Computed values

Calculations on VTe [Cmcm] (+1.2% strain applied along the [100] axis) with DFT-PBEsol yield a lattice constant a of 4.257 Å, a b of 7.219 Å, a cell parameter along the c axis of 5.406 Å, a calculated density of 7.138 g/cc, a nearest-neighbor distance averaged over all atoms of 2.738 Å and a min. V–1NN distance of 2.703 Å.
Calculations on InB3N4 [Amm2] with DFT-r2SCAN yield a lattice constant a of 2.643 Å, a b of 7.093 Å, a cell parameter along the c axis of 8.374 Å, a calculated density of 4.300 g/cc and a nearest-neighbor distance averaged over all atoms of 1.529 Å.
With DFT-HSE06, we obtain for LaScAg2Cd2P4 [P3m1] a lattice constant a of 4.201 Å, a cell parameter along the c axis of 27.36 Å, a calculated density of 5.941 g/cc and a nearest-neighbor distance averaged over all atoms of 2.655 Å.
With DFT-r2SCAN, we obtain for Ge5Si2 [R3m] a lattice constant a of 3.960 Å, a cell parameter along the c axis of 67.86 Å, a calculated density of 4.533 g/cc, a nearest-neighbor distance averaged over all atoms of 2.412 Å, a min. Ge–1NN distance of 2.396 Å and a longest Ge–neighbour distance in the first coordination sphere of 2.459 Å.
Calculations on SiSe2 [P-3m1] (ε_biax = +2.25% in the (0001) plane) with HSE06+D3 yield a lattice constant a of 3.536 Å, a cell parameter along the c axis of 6.189 Å, a calculated density of 4.610 g/cc, a nearest-neighbor distance averaged over all atoms of 2.471 Å, a min. Se–1NN distance of 2.471 Å and a longest Se–neighbour distance in the first coordination sphere of 2.471 Å. In the lab, unstrained SiSe2 (Ibam) shows a density of 3.65 g/cm³.
With r2SCAN+D3(BJ), we obtain for W4S3Se5 [Pm] a lattice constant a of 5.626 Å, a b of 3.249 Å, a cell parameter along the c axis of 12.83 Å, a calculated density of 8.684 g/cc, a nearest-neighbor distance averaged over all atoms of 2.458 Å and a β (conventional cell) of 90.02 degrees.
Calculations on La2Ir3CuGa4 [P-4m2] (+1% biaxial strain in the (110) plane) with DFT-r2SCAN yield a lattice constant a of 4.232 Å, a cell parameter along the c axis of 10.56 Å, a calculated density of 10.51 g/cc, a nearest-neighbor distance averaged over all atoms of 2.654 Å, a min. La–1NN distance of 3.191 Å and a longest La–neighbour distance in the first coordination sphere of 3.390 Å.
With DFT-HSE06, we obtain for AgTlMnTe2 [F222] (external pressure of 1.5 GPa) a lattice constant a of 6.171 Å, a b of 6.169 Å, a cell parameter along the c axis of 14.88 Å, a calculated density of 7.300 g/cc, a nearest-neighbor distance averaged over all atoms of 2.977 Å and a min. Te–1NN distance of 2.810 Å.
Calculations on In5C3N [P63mc] with DFT-r2SCAN yield a lattice constant a of 3.708 Å, a cell parameter along the c axis of 25.34 Å, a calculated density of 6.869 g/cc and a nearest-neighbor distance averaged over all atoms of 2.198 Å.
With DFT-r2SCAN, we obtain for Au5Al [P4/mmm] (ε_biax = +1.6% in the (001) plane) a lattice constant a of 3.540 Å, a cell parameter along the c axis of 8.348 Å, a calculated density of 16.06 g/cc, a nearest-neighbor distance averaged over all atoms of 2.720 Å, a min. Au–1NN distance of 2.668 Å and a longest Au–neighbour distance in the first coordination sphere of 3.540 Å.
Calculations on In8As3Sb5 [R3m] with DFT-r2SCAN yield a lattice constant a of 4.521 Å, a cell parameter along the c axis of 88.61 Å, a calculated density of 5.564 g/cc and a nearest-neighbor distance averaged over all atoms of 2.735 Å.
Calculations on CrIr3Ru2 [Amm2] (-1% strain applied along the [010] axis) with DFT-r2SCAN yield a lattice constant a of 4.287 Å, a b of 2.678 Å, a cell parameter along the c axis of 14.09 Å, a calculated density of 17.06 g/cc, a nearest-neighbor distance averaged over all atoms of 2.632 Å and a min. Ru–1NN distance of 2.614 Å.
Calculations on Cd7BeS6Se2 [P3m1] (ε_biax = +1% in the (11-20) plane) with DFT-HSE06 yield a lattice constant a of 4.140 Å, a cell parameter along the c axis of 27.41 Å, a calculated density of 4.729 g/cc, a nearest-neighbor distance averaged over all atoms of 2.491 Å, a min. Cd–1NN distance of 2.541 Å and a longest Cd–neighbour distance in the first coordination sphere of 2.661 Å.
With DFT-PBEsol, we obtain for Mn5Ir4 [I4/mmm] (at 12 GPa) (remark: not the ground state) a lattice constant a of 7.689 Å, a cell parameter along the c axis of 3.586 Å, a calculated density of 16.35 g/cc, a nearest-neighbor distance averaged over all atoms of 2.473 Å, a min. Ir–1NN distance of 2.549 Å and a longest Ir–neighbour distance in the first coordination sphere of 2.597 Å.
With DFT-PBEsol, we obtain for YAl [Cmcm] a lattice constant a of 3.717 Å, a b of 11.57 Å, a cell parameter along the c axis of 4.426 Å, a calculated density of 4.042 g/cc and a nearest-neighbor distance averaged over all atoms of 2.885 Å. Experimentally, YAl (Cmcm) has a = 3.884, b = 11.522, c = 4.385 Å (on the paper's own axes) and a density of 3.921 g/cm³ (X-ray density).
Calculations on In4AlN3As2 [Cm] (-2% strain applied along the [010] axis) with DFT-r2SCAN yield a lattice constant a of 12.43 Å, a b of 3.643 Å, a cell parameter along the c axis of 9.437 Å, a calculated density of 6.123 g/cc, a nearest-neighbor distance averaged over all atoms of 2.168 Å and a min. Al–1NN distance of 1.877 Å.